Computed values

* C$_{22}$H$_{18}$N$_{2}$O$_{2}$S$_{4}$ (space group P2$_{1}$/c): HSE06+D3(BJ) lowest zone-center optical phonon frequency (negative if imaginary) 23.99 cm^-1
* Ag$_{2}$ReCl$_{6}$ (space group Fm-3m): r2SCAN volumetric mass density 4.836 g/cc, mean distance to the closest neighbouring atom 2.565 Å, cell parameter a 9.451 Å, average nearest-neighbor distance at the 12-coordinate Ag site 3.342 Å
* Ca$_{4}$PdS$_{6}$ (space group R-3c): LDA computed lowest direct bandgap 0.623 eV
* C8H7SbO2 (space group P21): HSEsol computed lowest direct bandgap 3.258 eV
* Ca2Pt2Zn (space group Immm): PBEsol bulk modulus B 89 GPa
* RbKSc2P2O (space group I4mm): HSE06 computed lowest direct bandgap 0.866 eV
* ordered Cd$_{2}$PdGa$_{0.5}$Al$_{0.5}$ (space group P-6m2): r2SCAN-L average DOS within approximately ±0.2 eV of the Fermi level 0.232 states/eV per atom
* Zn$_{8}$Ge (space group I4/mmm): r2SCAN V/N 15 A^3/atom
* Ti$_{4}$MnAu$_{3}$ (space group P4/mmm): WC average DOS within approximately ±0.2 eV of the Fermi level 0.813 states/eV per atom, spin polarization near the Fermi level 7.82 %, maximum local spin moment 0.796 μ_B
* Ca$_{2}$Ni$_{3}$As (space group R-3m): r2SCAN volumetric mass density 5.772 g/cc, mean distance to the closest neighbouring atom 2.679 Å, cell parameter a 5.191 Å, cell parameter along the c axis 12.25 Å, average nearest-neighbor distance at the 16-coordinate Ca site 3.040 Å
* K3Ba6SbAs2O3 (space group C2/m): r2SCAN orientationally averaged effective hole mass (harmonic average) 0.211 m_0
* BiFeO$_{3}$ (space group P4mm), -1.5% uniaxial strain parallel to [100]: r2SCAN+rVV10 V/N 13 A^3/atom; vs expt.: unstrained BiFeO3 (R3c): volume = 12.36 Å³/atom (296 K, diffraction)
* Pb$_{2}$IrBiO$_{6}$ (space group R-3): MACE-MPA-0 (machine-learned potential) G$_{Hill}$ 34.04 GPa, Young's modulus (Voigt–Reuss–Hill average) 90.65 GPa, ν$_{H}$ 0.332, polycrystalline longitudinal elastic wave velocity v$_{l}$ 3.661 km s⁻¹, polycrystalline shear wave velocity 1.837 km s⁻¹, θ$_{D}$ from the mean sound velocity 248.7 K
* NbRu$_{4}$Al$_{3}$ (space group Cmmm): PET-MAD-S 1.6 (machine-learned potential) G$_{Hill}$ 113.0 GPa, Young's modulus (Voigt–Reuss–Hill average) 285.9 GPa, ν$_{H}$ 0.265, polycrystalline longitudinal elastic wave velocity v$_{l}$ 6.406 km s⁻¹, polycrystalline shear wave velocity 3.624 km s⁻¹, θ$_{D}$ from the mean sound velocity 498.5 K
* rutile VO$_{2}$ (space group P4$_{2}$/mnm), AFM ↑↓↑↓: r2SCAN (remark: doubtful) maximum local spin moment 0.772 μ_B, ΔE vs. the state converged from a ferromagnetic initial guess 138.0 meV per V atom
* V$_{2}$Cr$_{2}$Al$_{5}$ (space group Immm), (001) biaxial strain, ε = +2%: PBEsol+DMFT largest lasting magnetic moment of any d shell in the paramagnetic regime 1.307 μ_B, largest equal-time local magnetic moment of any d shell 2.422 μ_B, quasiparticle mass enhancement 2.072